Computed values

formula; symmetry; system; method; remark; result; experiment
SrMgI4; Pnma; temperature: 300; Boltzmann equation in PET-MAD, on a structure that the potential relaxed and DFT didn't; -; "average lattice thermal conductivity at 300 K from the Boltzmann transport equation with a machine-learned potential 0.24 W/(m·K); lattice contribution to the thermal conductivity at 300 K, maximum over all directions (Boltzmann transport, machine-learnt potential) 0.29 W/(m·K); lowest directional lattice thermal conductivity at 300 K from the Boltzmann transport equation with a machine-learning interatomic potential 0.22 W/(m·K); ratio of maximum to minimum directional lattice thermal conductivity at 300 K from the Boltzmann transport equation with a machine learning interatomic potential 1.34; MLIP-BTE average κ_lat at 300 K with no isotope scattering 0.24 W/(m·K); MLIP-BTE average phonon linewidth normalized by frequency at 300 K 7.15 %"; -
La10O10Se9; P-1; temperature: 300; Boltzmann equation in PET-MAD, on a structure that the potential relaxed and DFT didn't; -; "average lattice thermal conductivity at 300 K from the Boltzmann transport equation with a machine-learned potential 1.79 W/(m·K); lattice contribution to the thermal conductivity at 300 K, maximum over all directions (Boltzmann transport, machine-learnt potential) 2.22 W/(m·K); lowest directional lattice thermal conductivity at 300 K from the Boltzmann transport equation with a machine-learning interatomic potential 1.02 W/(m·K); ratio of maximum to minimum directional lattice thermal conductivity at 300 K from the Boltzmann transport equation with a machine learning interatomic potential 2.18; MLIP-BTE average κ_lat at 300 K with no isotope scattering 1.80 W/(m·K); MLIP-BTE average phonon linewidth normalized by frequency at 300 K 2.63 %"; -
IrPTe; Pbca; temperature: 300; Boltzmann equation in PET-MAD, on a structure that the potential relaxed and DFT didn't; -; "average lattice thermal conductivity at 300 K from the Boltzmann transport equation with a machine-learned potential 27.39 W/(m·K); lattice contribution to the thermal conductivity at 300 K, maximum over all directions (Boltzmann transport, machine-learnt potential) 31.93 W/(m·K); lowest directional lattice thermal conductivity at 300 K from the Boltzmann transport equation with a machine-learning interatomic potential 19.92 W/(m·K); ratio of maximum to minimum directional lattice thermal conductivity at 300 K from the Boltzmann transport equation with a machine learning interatomic potential 1.60; MLIP-BTE average κ_lat at 300 K with no isotope scattering 29.40 W/(m·K); MLIP-BTE average phonon linewidth normalized by frequency at 300 K 0.20 %"; -
RbYF4; P4/mmm; temperature: 300; Boltzmann equation in PET-MAD, on a structure that the potential relaxed and DFT didn't; -; "average lattice thermal conductivity at 300 K from the Boltzmann transport equation with a machine-learned potential 4.26 W/(m·K); lattice contribution to the thermal conductivity at 300 K, maximum over all directions (Boltzmann transport, machine-learnt potential) 4.77 W/(m·K); lowest directional lattice thermal conductivity at 300 K from the Boltzmann transport equation with a machine-learning interatomic potential 3.24 W/(m·K); ratio of maximum to minimum directional lattice thermal conductivity at 300 K from the Boltzmann transport equation with a machine learning interatomic potential 1.47; MLIP-BTE average κ_lat at 300 K with no isotope scattering 4.26 W/(m·K); MLIP-BTE average phonon linewidth normalized by frequency at 300 K 4.20 %"; -
LiGa3SnP4; P3m1; temperature: 300; Boltzmann equation in PET-MAD, on a structure that the potential relaxed and DFT didn't; -; "average lattice thermal conductivity at 300 K from the Boltzmann transport equation with a machine-learned potential 4.11 W/(m·K); lattice contribution to the thermal conductivity at 300 K, maximum over all directions (Boltzmann transport, machine-learnt potential) 5.77 W/(m·K); lowest directional lattice thermal conductivity at 300 K from the Boltzmann transport equation with a machine-learning interatomic potential 0.78 W/(m·K); ratio of maximum to minimum directional lattice thermal conductivity at 300 K from the Boltzmann transport equation with a machine learning interatomic potential 7.35; MLIP-BTE average κ_lat at 300 K with no isotope scattering 4.17 W/(m·K); MLIP-BTE average phonon linewidth normalized by frequency at 300 K 4.21 %"; -
Be3GePN5; P1; temperature: 300; Boltzmann equation in PET-MAD, on a structure that the potential relaxed and DFT didn't; -; "average lattice thermal conductivity at 300 K from the Boltzmann transport equation with a machine-learned potential 62.80 W/(m·K); lattice contribution to the thermal conductivity at 300 K, maximum over all directions (Boltzmann transport, machine-learnt potential) 68.88 W/(m·K); lowest directional lattice thermal conductivity at 300 K from the Boltzmann transport equation with a machine-learning interatomic potential 55.37 W/(m·K); ratio of maximum to minimum directional lattice thermal conductivity at 300 K from the Boltzmann transport equation with a machine learning interatomic potential 1.24; MLIP-BTE average κ_lat at 300 K with no isotope scattering 68.93 W/(m·K); MLIP-BTE average phonon linewidth normalized by frequency at 300 K 0.26 %"; -
Ca2BeN2; I4/mmm; temperature: 300; Boltzmann equation in PET-MAD, on a structure that the potential relaxed and DFT didn't; -; "average lattice thermal conductivity at 300 K from the Boltzmann transport equation with a machine-learned potential 14.14 W/(m·K); lattice contribution to the thermal conductivity at 300 K, maximum over all directions (Boltzmann transport, machine-learnt potential) 15.00 W/(m·K); lowest directional lattice thermal conductivity at 300 K from the Boltzmann transport equation with a machine-learning interatomic potential 12.42 W/(m·K); ratio of maximum to minimum directional lattice thermal conductivity at 300 K from the Boltzmann transport equation with a machine learning interatomic potential 1.21; MLIP-BTE average κ_lat at 300 K with no isotope scattering 14.63 W/(m·K); MLIP-BTE average phonon linewidth normalized by frequency at 300 K 1.26 %"; -
NaNb2Co2BiSb2; P3m1; temperature: 300; Boltzmann equation in PET-MAD, on a structure that the potential relaxed and DFT didn't; -; "average lattice thermal conductivity at 300 K from the Boltzmann transport equation with a machine-learned potential 3.12 W/(m·K); lattice contribution to the thermal conductivity at 300 K, maximum over all directions (Boltzmann transport, machine-learnt potential) 4.38 W/(m·K); lowest directional lattice thermal conductivity at 300 K from the Boltzmann transport equation with a machine-learning interatomic potential 0.61 W/(m·K); ratio of maximum to minimum directional lattice thermal conductivity at 300 K from the Boltzmann transport equation with a machine learning interatomic potential 7.23; MLIP-BTE average κ_lat at 300 K with no isotope scattering 3.13 W/(m·K); MLIP-BTE average phonon linewidth normalized by frequency at 300 K 1.60 %"; -
LuVIr2Sb2; I-42d; temperature: 300; Boltzmann equation in PET-MAD, on a structure that the potential relaxed and DFT didn't; -; "average lattice thermal conductivity at 300 K from the Boltzmann transport equation with a machine-learned potential 3.70 W/(m·K); lattice contribution to the thermal conductivity at 300 K, maximum over all directions (Boltzmann transport, machine-learnt potential) 3.92 W/(m·K); lowest directional lattice thermal conductivity at 300 K from the Boltzmann transport equation with a machine-learning interatomic potential 3.25 W/(m·K); ratio of maximum to minimum directional lattice thermal conductivity at 300 K from the Boltzmann transport equation with a machine learning interatomic potential 1.21; MLIP-BTE average κ_lat at 300 K with no isotope scattering 3.70 W/(m·K); MLIP-BTE average phonon linewidth normalized by frequency at 300 K 1.01 %"; -
DyTaN2; P63/mmc; temperature: 300; Boltzmann equation in PET-OMat, on a structure that the potential relaxed and DFT didn't; "without scattering by electrons; metallic, and in good metals electrons carry most of the heat; the lattice part leaves out scattering by electrons, so may be too high"; "average lattice thermal conductivity at 300 K from the Boltzmann transport equation with a machine-learned potential 57.20 W/(m·K); lattice contribution to the thermal conductivity at 300 K, maximum over all directions (Boltzmann transport, machine-learnt potential) 72.71 W/(m·K); lowest directional lattice thermal conductivity at 300 K from the Boltzmann transport equation with a machine-learning interatomic potential 26.16 W/(m·K); ratio of maximum to minimum directional lattice thermal conductivity at 300 K from the Boltzmann transport equation with a machine learning interatomic potential 2.78; MLIP-BTE average κ_lat at 300 K with no isotope scattering 60.77 W/(m·K); a-axis lattice thermal conductivity at 300 K (BTE, machine-learned potential) 72.71 W/(m·K)"; -
Ga3AlN4; I-42m; temperature: 300; Boltzmann equation in PET-MAD, on a structure that the potential relaxed and DFT didn't; -; "average lattice thermal conductivity at 300 K from the Boltzmann transport equation with a machine-learned potential 119.61 W/(m·K); lattice contribution to the thermal conductivity at 300 K, maximum over all directions (Boltzmann transport, machine-learnt potential) 121.76 W/(m·K); lowest directional lattice thermal conductivity at 300 K from the Boltzmann transport equation with a machine-learning interatomic potential 115.30 W/(m·K); ratio of maximum to minimum directional lattice thermal conductivity at 300 K from the Boltzmann transport equation with a machine learning interatomic potential 1.06; MLIP-BTE average κ_lat at 300 K with no isotope scattering 131.09 W/(m·K); MLIP-BTE average phonon linewidth normalized by frequency at 300 K 0.32 %"; -
KLaTaVO6; Pc; temperature: 300; Boltzmann equation in PET-OMat, on a structure that the potential relaxed and DFT didn't; -; "average lattice thermal conductivity at 300 K from the Boltzmann transport equation with a machine-learned potential 2.14 W/(m·K); lattice contribution to the thermal conductivity at 300 K, maximum over all directions (Boltzmann transport, machine-learnt potential) 2.20 W/(m·K); lowest directional lattice thermal conductivity at 300 K from the Boltzmann transport equation with a machine-learning interatomic potential 2.01 W/(m·K); ratio of maximum to minimum directional lattice thermal conductivity at 300 K from the Boltzmann transport equation with a machine learning interatomic potential 1.09; MLIP-BTE average κ_lat at 300 K with no isotope scattering 2.14 W/(m·K); MLIP-BTE average phonon linewidth normalized by frequency at 300 K 3.69 %"; -
MgV2O6; C2/c; temperature: 300; Boltzmann equation in PET-MAD, on a structure that the potential relaxed and DFT didn't; -; "average lattice thermal conductivity at 300 K from the Boltzmann transport equation with a machine-learned potential 1.38 W/(m·K); lattice contribution to the thermal conductivity at 300 K, maximum over all directions (Boltzmann transport, machine-learnt potential) 1.50 W/(m·K); lowest directional lattice thermal conductivity at 300 K from the Boltzmann transport equation with a machine-learning interatomic potential 1.29 W/(m·K); ratio of maximum to minimum directional lattice thermal conductivity at 300 K from the Boltzmann transport equation with a machine learning interatomic potential 1.17; MLIP-BTE average κ_lat at 300 K with no isotope scattering 1.38 W/(m·K); MLIP-BTE average phonon linewidth normalized by frequency at 300 K 4.72 %"; -
B-Ta2O5; C2/c; temperature: 300; Boltzmann equation in PET-MAD, on a structure that the potential relaxed and DFT didn't; -; "average lattice thermal conductivity at 300 K from the Boltzmann transport equation with a machine-learned potential 7.24 W/(m·K); lattice contribution to the thermal conductivity at 300 K, maximum over all directions (Boltzmann transport, machine-learnt potential) 9.66 W/(m·K); lowest directional lattice thermal conductivity at 300 K from the Boltzmann transport equation with a machine-learning interatomic potential 4.96 W/(m·K); ratio of maximum to minimum directional lattice thermal conductivity at 300 K from the Boltzmann transport equation with a machine learning interatomic potential 1.94; MLIP-BTE average κ_lat at 300 K with no isotope scattering 7.24 W/(m·K); MLIP-BTE average phonon linewidth normalized by frequency at 300 K 2.00 %"; Ta2O5 (phase not stated): thermal conductivity = 0.12 W/(m K) (cross-plane, 0.5-2.0 um sputtered film on silicon)
Li6TaTe4I3; R3; temperature: 300; Boltzmann equation in PET-MAD, on a structure that the potential relaxed and DFT didn't; -; "average lattice thermal conductivity at 300 K from the Boltzmann transport equation with a machine-learned potential 1.20 W/(m·K); lattice contribution to the thermal conductivity at 300 K, maximum over all directions (Boltzmann transport, machine-learnt potential) 1.26 W/(m·K); lowest directional lattice thermal conductivity at 300 K from the Boltzmann transport equation with a machine-learning interatomic potential 1.17 W/(m·K); ratio of maximum to minimum directional lattice thermal conductivity at 300 K from the Boltzmann transport equation with a machine learning interatomic potential 1.08; MLIP-BTE average κ_lat at 300 K with no isotope scattering 1.20 W/(m·K); MLIP-BTE average phonon linewidth normalized by frequency at 300 K 3.73 %"; -
PtSe; P42/mmc; temperature: 300; Boltzmann equation in PET-MAD, on a structure that the potential relaxed and DFT didn't; -; "average lattice thermal conductivity at 300 K from the Boltzmann transport equation with a machine-learned potential 38.91 W/(m·K); lattice contribution to the thermal conductivity at 300 K, maximum over all directions (Boltzmann transport, machine-learnt potential) 41.60 W/(m·K); lowest directional lattice thermal conductivity at 300 K from the Boltzmann transport equation with a machine-learning interatomic potential 33.54 W/(m·K); ratio of maximum to minimum directional lattice thermal conductivity at 300 K from the Boltzmann transport equation with a machine learning interatomic potential 1.24; MLIP-BTE average κ_lat at 300 K with no isotope scattering 40.07 W/(m·K); MLIP-BTE average phonon linewidth normalized by frequency at 300 K 0.30 %"; -
BeSnP2; Pmc21; temperature: 300; Boltzmann equation in PET-MAD, on a structure that the potential relaxed and DFT didn't; -; "average lattice thermal conductivity at 300 K from the Boltzmann transport equation with a machine-learned potential 34.47 W/(m·K); lattice contribution to the thermal conductivity at 300 K, maximum over all directions (Boltzmann transport, machine-learnt potential) 50.35 W/(m·K); lowest directional lattice thermal conductivity at 300 K from the Boltzmann transport equation with a machine-learning interatomic potential 26.08 W/(m·K); ratio of maximum to minimum directional lattice thermal conductivity at 300 K from the Boltzmann transport equation with a machine learning interatomic potential 1.93; MLIP-BTE average κ_lat at 300 K with no isotope scattering 40.15 W/(m·K); MLIP-BTE average phonon linewidth normalized by frequency at 300 K 0.34 %"; -
Ru2NbIn; Fm-3m; temperature: 300; Boltzmann equation in PET-MAD, on a structure that the potential relaxed and DFT didn't; without scattering by electrons; "average lattice thermal conductivity at 300 K from the Boltzmann transport equation with a machine-learned potential 18.58 W/(m·K); lattice contribution to the thermal conductivity at 300 K, maximum over all directions (Boltzmann transport, machine-learnt potential) 18.58 W/(m·K); lowest directional lattice thermal conductivity at 300 K from the Boltzmann transport equation with a machine-learning interatomic potential 18.58 W/(m·K); ratio of maximum to minimum directional lattice thermal conductivity at 300 K from the Boltzmann transport equation with a machine learning interatomic potential 1.00; MLIP-BTE average κ_lat at 300 K with no isotope scattering 20.87 W/(m·K); a-axis lattice thermal conductivity at 300 K (BTE, machine-learned potential) 18.58 W/(m·K)"; -
YIn5N6; P3m1; temperature: 300, grain: 50; Boltzmann equation in PET-MAD, on a structure that the potential relaxed and DFT didn't; -; "average lattice thermal conductivity at 300 K from the Boltzmann transport equation with a machine-learned potential 30.15 W/(m·K); lattice contribution to the thermal conductivity at 300 K, maximum over all directions (Boltzmann transport, machine-learnt potential) 32.81 W/(m·K); lowest directional lattice thermal conductivity at 300 K from the Boltzmann transport equation with a machine-learning interatomic potential 28.82 W/(m·K); ratio of maximum to minimum directional lattice thermal conductivity at 300 K from the Boltzmann transport equation with a machine learning interatomic potential 1.14; MLIP-BTE average κ_lat at 300 K with no isotope scattering 31.43 W/(m·K); MLIP-BTE average phonon linewidth normalized by frequency at 300 K 0.30 %"; -
Be4Sc2CO2N2; I4/mmm; temperature: 300; Boltzmann equation in PET-MAD, on a structure that the potential relaxed and DFT didn't; -; "average lattice thermal conductivity at 300 K from the Boltzmann transport equation with a machine-learned potential 27.79 W/(m·K); lattice contribution to the thermal conductivity at 300 K, maximum over all directions (Boltzmann transport, machine-learnt potential) 35.98 W/(m·K); lowest directional lattice thermal conductivity at 300 K from the Boltzmann transport equation with a machine-learning interatomic potential 11.41 W/(m·K); ratio of maximum to minimum directional lattice thermal conductivity at 300 K from the Boltzmann transport equation with a machine learning interatomic potential 3.15; MLIP-BTE average κ_lat at 300 K with no isotope scattering 27.85 W/(m·K); MLIP-BTE average phonon linewidth normalized by frequency at 300 K 1.06 %"; -
RbNaMgCl4; Pnma; temperature: 300; Boltzmann equation in PET-MAD, on a structure that the potential relaxed and DFT didn't; -; "average lattice thermal conductivity at 300 K from the Boltzmann transport equation with a machine-learned potential 0.60 W/(m·K); lattice contribution to the thermal conductivity at 300 K, maximum over all directions (Boltzmann transport, machine-learnt potential) 0.71 W/(m·K); lowest directional lattice thermal conductivity at 300 K from the Boltzmann transport equation with a machine-learning interatomic potential 0.55 W/(m·K); ratio of maximum to minimum directional lattice thermal conductivity at 300 K from the Boltzmann transport equation with a machine learning interatomic potential 1.30; MLIP-BTE average κ_lat at 300 K with no isotope scattering 0.61 W/(m·K); MLIP-BTE average phonon linewidth normalized by frequency at 300 K 7.48 %"; -
ScAlTeO6; P312; temperature: 300; Boltzmann equation in PET-MAD, on a structure that the potential relaxed and DFT didn't; -; "average lattice thermal conductivity at 300 K from the Boltzmann transport equation with a machine-learned potential 13.82 W/(m·K); lattice contribution to the thermal conductivity at 300 K, maximum over all directions (Boltzmann transport, machine-learnt potential) 15.14 W/(m·K); lowest directional lattice thermal conductivity at 300 K from the Boltzmann transport equation with a machine-learning interatomic potential 11.18 W/(m·K); ratio of maximum to minimum directional lattice thermal conductivity at 300 K from the Boltzmann transport equation with a machine learning interatomic potential 1.35; MLIP-BTE average κ_lat at 300 K with no isotope scattering 14.05 W/(m·K); MLIP-BTE average phonon linewidth normalized by frequency at 300 K 0.90 %"; -
ZnGa2O4; Fd-3m; temperature: 300; Boltzmann equation in PET-MAD, on a structure that the potential relaxed and DFT didn't; -; "average lattice thermal conductivity at 300 K from the Boltzmann transport equation with a machine-learned potential 21.17 W/(m·K); lattice contribution to the thermal conductivity at 300 K, maximum over all directions (Boltzmann transport, machine-learnt potential) 21.17 W/(m·K); lowest directional lattice thermal conductivity at 300 K from the Boltzmann transport equation with a machine-learning interatomic potential 21.17 W/(m·K); ratio of maximum to minimum directional lattice thermal conductivity at 300 K from the Boltzmann transport equation with a machine learning interatomic potential 1.00; MLIP-BTE average κ_lat at 300 K with no isotope scattering 21.53 W/(m·K); MLIP-BTE average phonon linewidth normalized by frequency at 300 K 1.61 %"; thermal conductivity = 19.46 W/(m K) (polycrystal, 295 K)
CeThO4; R-3m; temperature: 300; Boltzmann equation in PET-OMat, on a structure that the potential relaxed and DFT didn't; -; "average lattice thermal conductivity at 300 K from the Boltzmann transport equation with a machine-learned potential 8.10 W/(m·K); lattice contribution to the thermal conductivity at 300 K, maximum over all directions (Boltzmann transport, machine-learnt potential) 8.21 W/(m·K); lowest directional lattice thermal conductivity at 300 K from the Boltzmann transport equation with a machine-learning interatomic potential 8.04 W/(m·K); ratio of maximum to minimum directional lattice thermal conductivity at 300 K from the Boltzmann transport equation with a machine learning interatomic potential 1.02; MLIP-BTE average κ_lat at 300 K with no isotope scattering 8.10 W/(m·K); MLIP-BTE average phonon linewidth normalized by frequency at 300 K 2.74 %"; -